Within hybrid DFT (HSE06), Pt4Ag [I4/m] is found to have a volume of 16 Å³/atom.
Fe2Ir5Ni2 [C2/m] was studied in PET-OMat-S (machine-learned potential) (remark: not the ground state), where its volume equals 13 Å³/atom.
PtNi6 [R-3m] was studied in DFT (PBEsol), where its volume equals 11 Å³/atom.
Nb2Cr6Sn [Immm] was studied in PET-OMat-S (machine-learned potential), where its volume equals 14 Å³/atom.
Ni3Co [P63/mmc] was studied in DFT (r2SCAN), where its volume equals 11 Å³/atom.
HfTa2Mn3 [P4/mmm] was studied in MACE-MPA-0 (machine-learned potential), where its volume equals 15 Å³/atom.
Within PET-MAD-S 1.6 (machine-learned potential), HfTa4Sb4 [I4/m] is found to have a volume of 21 Å³/atom.
Hg4Zn6SeSTe8 [Cm] was studied in DFT (PBEsol), where its volume equals 29 Å³/atom.
Within DFT (r2SCAN), Cu2Ta3NbSb6 [Fmm2] is found to have a volume of 20 Å³/atom.
Within PET-OMat-S (machine-learned potential), Ag4Zn4AlGa3Te12 [P1] is found to have a volume of 31 Å³/atom.
Mo2As3P [P1] was studied in DFT (PBEsol), where its volume equals 16 Å³/atom.
Li2SnS2Se [Cmc21] was studied in LAK, where its volume equals 24 Å³/atom.
LaYLu4N6 [C2] was studied in PET-MAD-S 1.6 (machine-learned potential), where its volume equals 14 Å³/atom.
Within B1WC, Sr3SiO [Imma] is found to have a volume of 25 Å³/atom. As measured, Sr3SiO (Pnma) has a volume of 25.54 Å³/atom (diffraction).
AlBi2Se4 [Pbam] was studied in MACE-MPA-0 (machine-learned potential), where its volume equals 27 Å³/atom.
Within DFT (PBEsol), TiTaIn2 [P4/mmm] is found to have a volume of 19 Å³/atom.